[DFT (r2SCAN)] AgMgLa [P6̄2m, #189]: volume = 26.3 Å³ per atom
[hybrid DFT (HSE06)] CeU3O8 [Cmmm]: volume = 13.5 Å³ per atom
[DFT (r2SCAN)] TiCaAs₂ [R3̄m, #166]: volume = 21.1 Å³ per atom
[DFT (r2SCAN)] Hf₃YN₄ [Cmmm, #65]: volume = 12.2 Å³ per atom
[DFT (r2SCAN)] Ni₂BaP₃ [Cmcm, #63]: volume = 19.4 Å³ per atom
[DFT (r2SCAN)] AgNiTh [P6̄2m, #189]: volume = 20.0 Å³ per atom
[DFT (r2SCAN)] PtTeO4 [P42/m]: volume = 16.0 Å³ per atom
[hybrid DFT (HSE06)] Zn₃MgO₄ [Cm, #8]: volume = 11.9 Å³ per atom
[r2SCAN+U] NbV3O8 [Cm]: volume = 12.2 Å³ per atom
[DFT (r2SCAN)] CoFeTiSi [F4̄3m, #216]: volume = 11.6 Å³ per atom
[hybrid DFT (HSE06)] AlSc₃O₆ [Ia3̄, #206]: volume = 11.0 Å³ per atom
[DFT (r2SCAN)] Au₆Mg₈Li [R3̄, #148]: volume = 19.7 Å³ per atom
[DFT (r2SCAN)] Hf3MnIr2 [P-3m1]: volume = 16.8 Å³ per atom
[DFT (r2SCAN)] BiCd2O2(AsO4) [Cmc21]: volume = 14.2 Å³ per atom
[DFT-PBEsol] InTa3N4 [Pm-3m]: volume = 11.1 Å³ per atom
[DFT (r2SCAN)] Mn₂Ta₃ [P4/mmm, #123]: volume = 14.9 Å³ per atom
[DFT (r2SCAN)] Be₂MgTe₃ [Cmc2₁, #36]: volume = 26.0 Å³ per atom
[rev-vdW-DF2] AuCN [P6mm, #183]: volume = 17.0 Å³ per atom
[DFT (r2SCAN)] ZrHfCO [R3m, #160]: volume = 12.4 Å³ per atom
[DFT (r2SCAN)] SnIrTm [P6̄2m, #189]: volume = 20.4 Å³ per atom
[DFT (r2SCAN)] Cd₄BaGe₂ [P4₂/mnm, #136]: volume = 24.4 Å³ per atom
[DFT (r2SCAN)] AuY [Cmcm, #63]: volume = 23.8 Å³ per atom [experimental value: AuY (Pm-3m): volume = 22.54 Å³/atom (diffraction)]
[r2SCAN+rVV10] PdGeSe [P2₁3, #198]: volume = 18.5 Å³ per atom
[DFT (r2SCAN)] La3SiN4F [Pnma]: volume = 14.7 Å³ per atom
[r2SCAN+rVV10] perovskite TiCaO₃ [Pnma, #62]: volume = 11.1 Å³ per atom [experimental value: volume = 11.18 Å³/atom (298 K, diffraction)]
[r2SCAN+rVV10] In₂Sb₂C₄N₂H₁₆S₇ [C2/c, #15]: volume = 14.2 Å³ per atom [experimental value: volume = 14.63 Å³/atom (296 K, diffraction)]
[r2SCAN+rVV10] YLa₃Se₆ [R3̄, #148]: volume = 32.4 Å³ per atom
[hybrid DFT (HSE06)] SnCd₂SiAs₄ [I4̄, #82]: volume = 26.1 Å³ per atom
[DFT (r2SCAN)] Gd₅C₂Cl₉ [P2₁/c, #14]: volume = 26.6 Å³ per atom
[DFT-PBEsol] antifluorite Rh₂As: volume = 15.1 Å³ per atom
[DFT (r2SCAN)] Pt7Ag4 [C2/m]: volume = 15.9 Å³ per atom
[DFT (r2SCAN)] HgLa₂S₄ [I4̄2d, #122]: volume = 28.6 Å³ per atom